DFT results

## B2Cl3I3 (Pm), at 4.5 GPa
SCAN results
calculated smallest valence-to-conduction band gap at the same k-point: 2.875 eV

## Rb₂Pt₃Te₄ (No. 69), constrained to the Cs₂Pt₃Te₄ lattice
mTASK results
calculated smallest valence-to-conduction band gap at the same k-point: 1.849 eV

## La₆MoO₁₂ (No. 148)
DFT (PBEsol) results
calculated smallest valence-to-conduction band gap at the same k-point: 2.473 eV

## Ba₂SrPbSe₄ (No. 10), biaxially strained by +2.25% in the (001) plane
LDA (VWN) results
calculated smallest valence-to-conduction band gap at the same k-point: 2.088 eV

## Mg2CdZn2Se5 (R3m), on the lattice of Mg2CdZn2S5
HSE06 hybrid DFT results
calculated smallest valence-to-conduction band gap at the same k-point: 2.724 eV

## CsRbNaAlH₆ (No. 216), biaxially strained by +1% in the (001) plane
r2SCAN meta-GGA results
calculated smallest valence-to-conduction band gap at the same k-point: 3.115 eV

## aluminum monotelluride (No. 160)
HSE06+D3(BJ) results
calculated smallest valence-to-conduction band gap at the same k-point: 2.429 eV

## GaAlO₃ (No. 160), at 1.5 GPa
M06-2X results
calculated smallest valence-to-conduction band gap at the same k-point: 8.101 eV
measured: GaAlO3 (alloy, R-3c): band gap 6.45 eV (film, XPS energy-loss onset)

## Sn₃Si₂Ge (No. 44), biaxially strained by -0.5% in the (001) plane
PBE0-1/3 results
calculated smallest valence-to-conduction band gap at the same k-point: 2.161 eV
strain energy: 0.517 meV atom⁻¹
average of the two in-plane principal stresses (tension taken as positive): -0.606 GPa

## ordered TiS₁.₅Se₀.₅ (No. 6)
HSE06 hybrid DFT results
remark: doubtful
calculated smallest valence-to-conduction band gap at the same k-point: 0.466 eV

## ordered Al₀.₄In₀.₄Ga₀.₂N (No. 166)
DD-PBE0+SOC results
calculated smallest valence-to-conduction band gap at the same k-point: 2.848 eV

## Bi₂OS₂ (No. 72), [100], [001] shear strain component = +4.5%
HSE06 hybrid DFT results
calculated smallest valence-to-conduction band gap at the same k-point: 2.313 eV
measured: unstrained Bi2OS2 (tetragonal layered, CeOBiS2 type, P4/nmm): band gap 0.99 eV (powder, diffuse reflectance)

## potassium azide (No. 166)
DD-r²SCANH results
calculated smallest valence-to-conduction band gap at the same k-point: 8.055 eV

## gallium tantalate (No. 65), ε_[100] = +2%, uniaxial
r2SCAN meta-GGA results
calculated smallest valence-to-conduction band gap at the same k-point: 2.395 eV

## CsRb₂I₃ (No. 164)
TM results
calculated smallest valence-to-conduction band gap at the same k-point: 3.963 eV

## zinc-blende cadmium sulfide, ε_[001] = -0.5%, uniaxial
HSE06 hybrid DFT results
calculated smallest valence-to-conduction band gap at the same k-point: 1.886 eV
measured: unstrained CdS (sphalerite, F-43m): band gap 2.4 eV